First-principles data

monoclinic FeAsO₄ (ferric arsenate) (#5) / SCAN+rVV10 / largest spin moment on one atom: 4.056 μB; vs lab value: FeAsO4 (P21/c): ordered moment 4.01 μB (for Fe, 4.2 K, time-of-flight neutron powder diffraction)
orthorhombic Mg₂MnSe₃(100) slab (#44), thickness t = 6.3 Å / r2SCAN meta-GGA (remark: not the ground state) / largest spin moment on one atom: 4.422 μB
orthorhombic Ba₂O₃Sr (#70), point defect N_O (site 1 of 2), 1 in every 12 substituted / TASK (remark: doubtful: differences from other cells or methods may come from unequal k-meshes, smearings or other settings) / largest spin moment on one atom: 0.629 μB
orthorhombic O₃VZn(010) slab (#63), thickness t = 5.1 Å / r²SCAN+rVV10 / largest spin moment on one atom: 0.742 μB